[r²SCAN] Ag2AlSnS4 (I-4): average volume per atom = 23.8 Å³ per atom
[r²SCAN] orthorhombic GeLaPdSi (Cmcm): average volume per atom = 20.4 Å³ per atom
[r²SCAN] hexagonal Al3GdPd2 (P6/mmm): average volume per atom = 17.6 Å³ per atom [experimental value: volume = 17.60 Å³/atom (diffraction)]
[r²SCAN] Ti2NbSb (P4/mmm): average volume per atom = 18.1 Å³ per atom
[r²SCAN] trigonal AcAlGaH (P3m1): average volume per atom = 19.9 Å³ per atom
[r2SCAN+rVV10] monoclinic Cl8H2TlZr (C2/m): average volume per atom = 24.9 Å³ per atom
[r²SCAN] tetragonal AuGa2PtSr (P4/nmm): average volume per atom = 20.6 Å³ per atom
[r2SCAN+U] Na3Cr(CO3)(PO4) (P21/m): average volume per atom = 11.8 Å³ per atom
[r²SCAN] orthorhombic Al4BaNi (Cmcm): average volume per atom = 20.2 Å³ per atom
[r²SCAN] HfZrP (Pnma): average volume per atom = 18.4 Å³ per atom
[r2SCAN+rVV10] orthorhombic BrGaGe (Cmcm): average volume per atom = 26.5 Å³ per atom
[r2SCAN+rVV10] SeBr2Cl3F6 (C2/m): average volume per atom = 22.3 Å³ per atom
[r²SCAN] Ba2Pt6GeAs (R-3m): average volume per atom = 21.7 Å³ per atom
[r2SCAN+U+rVV10] Rb3AgCo2Cl8 (P-3m1): average volume per atom = 28.4 Å³ per atom
[r²SCAN] tetragonal NpO3Tl (P4/mbm): average volume per atom = 16.4 Å³ per atom
[r²SCAN] Ti3AuAl2 (P4/mmm): average volume per atom = 16.4 Å³ per atom
[r²SCAN] tetragonal La3P8Ru8Y (P4/mmm): average volume per atom = 17.2 Å³ per atom
[r2SCAN+U] rhombohedral Ba2Co2O6Sr (R-3m): average volume per atom = 18.0 Å³ per atom
[r²SCAN] YVSb3 (Pbcm): average volume per atom = 24.3 Å³ per atom
[r2SCAN+rVV10] orthorhombic Ag5BaSe4 (Immm): average volume per atom = 24.2 Å³ per atom
[r²SCAN] monoclinic InNa3O6Sc2 (C2/m): average volume per atom = 11.9 Å³ per atom
[r²SCAN] SrPd2In (Pmma): average volume per atom = 22.7 Å³ per atom
[r²SCAN] orthorhombic Ba2Ge4Rh5 (Fmmm): average volume per atom = 19.9 Å³ per atom
[r²SCAN] MgCuSi (P4/nmm): average volume per atom = 15.7 Å³ per atom
[r²SCAN] tetragonal Mo4Nb3 (I4/mmm): average volume per atom = 16.5 Å³ per atom
[r2SCAN+U] MnIn2GeO6 (R3): average volume per atom = 11.5 Å³ per atom
[r²SCAN] Mg2Pt5In (Pbam): average volume per atom = 15.8 Å³ per atom
[r2SCAN+rVV10] monoclinic S2Se3Sr6Te (C2/m): average volume per atom = 30.4 Å³ per atom
[r2SCAN+U] triclinic Mn2NiO4 (P1): average volume per atom = 10.7 Å³ per atom [experimental value: Mn2NiO4 (Fd-3m): volume = 10.77 Å³/atom (diffraction)]
[r2SCAN+rVV10] monoclinic Cs2HfLa2S6 (C2/m): average volume per atom = 32.1 Å³ per atom
[r²SCAN] monoclinic Au3La3Zn (C2/m): average volume per atom = 25.9 Å³ per atom
[r²SCAN] trigonal Ni6ZnZr2 (P-3m1): average volume per atom = 13.2 Å³ per atom